NaLiSn₂N₂ (space group Pmc2₁, orthorhombic) by r2SCAN+rVV10 -> B_0 57 GPa
AcNb₃O₉ (space group Pna2₁, orthorhombic) by r2SCAN meta-GGA -> B_0 167 GPa
Sc₄Hf₂C₄IBr (space group Pmma, orthorhombic) by r2SCAN meta-GGA -> B_0 117 GPa
ErScNi (space group Pm) by r2SCAN meta-GGA -> B_0 74 GPa
Mg2TlSn2As5 (space group P1) by r2SCAN meta-GGA -> B_0 51 GPa
HoNb₄Se₈ (space group P6₃/mmc, hexagonal) by r2SCAN+rVV10 -> B_0 68 GPa
RhPt₅ (space group P3̄m1, trigonal) by r2SCAN meta-GGA -> B_0 274 GPa
BiIn₂O₂F₅ (space group Pnma, orthorhombic) by r2SCAN+rVV10 -> B_0 87 GPa
HfNi (space group Pnma, orthorhombic) by r2SCAN meta-GGA -> B_0 160 GPa
Na2Ba4O5 (space group R-3m) by r2SCAN+rVV10 -> B_0 72 GPa
RuOF₂ (space group C2/c, monoclinic) by r2SCAN meta-GGA -> B_0 42 GPa
AlAs (space group P6₃, hexagonal) by r2SCAN+rVV10 -> B_0 73 GPa [experimental value: AlAs (zincblende, F-43m): bulk modulus = 77 GPa]
ZnV2O6 (space group Pbcn) by r2SCAN+rVV10 -> B_0 170 GPa [experimental value: ZnV2O6 (monoclinic ambient phase, C2/m): bulk modulus = 129 GPa (300 K, high-pressure synchrotron powder XRD)]
Sr3SbBr3 (space group Pm-3m) by r2SCAN meta-GGA -> B_0 28 GPa
CaSmAlTiO₆ (space group Pc, monoclinic) by r2SCAN meta-GGA -> B_0 201 GPa
Na₂HgGeO₄ (space group Pc, monoclinic) by r2SCAN meta-GGA -> B_0 68 GPa
SrCoAl₂ (space group Cmcm, orthorhombic) by r2SCAN meta-GGA -> B_0 55 GPa
La₃SbN (space group R3̄m, rhombohedral) by r2SCAN meta-GGA -> B_0 64 GPa
SrHf(BO₃)₂ (space group P3̄1c, trigonal) by r2SCAN+rVV10 -> B_0 117 GPa
CsPdGa₂ (space group R3̄m, rhombohedral) by r2SCAN+rVV10 -> B_0 40 GPa
CaAu₂HfO₄ (space group C2/c, monoclinic) by r2SCAN meta-GGA -> B_0 123 GPa
NaAlSiTeSe2S (space group P1) by r2SCAN+rVV10 -> B_0 20 GPa
WGa (space group P4/nmm, tetragonal) by r2SCAN meta-GGA -> B_0 180 GPa
InGaTeO6 (space group P321) by r2SCAN meta-GGA -> B_0 181 GPa
CsAsS₆ (space group Pmn2₁, orthorhombic) by r2SCAN+rVV10 -> B_0 12 GPa
Sr₂N (space group R3̄m, rhombohedral) by r2SCAN+rVV10 -> B_0 28 GPa [experimental value: bulk modulus = 33 GPa (synchrotron powder XRD in a diamond-anvil cell at room temperature)]
Hf2Zr2NbC4N (space group C2/m) by r2SCAN meta-GGA -> B_0 260 GPa
Sc₈Mg₄Hf₄As₁₅Te (space group P4mm, tetragonal) by r2SCAN meta-GGA -> B_0 90 GPa
Ti₅O₂ (space group C2/c, monoclinic) by r2SCAN meta-GGA -> B_0 177 GPa
AcFeO₃ (space group Pm3̄m, cubic) by r2SCAN meta-GGA -> B_0 184 GPa
MnFeAs (space group P-62m) by r2SCAN meta-GGA -> B_0 85 GPa
SrBiAlTiO₆ (space group R3, rhombohedral) by r2SCAN meta-GGA -> B_0 127 GPa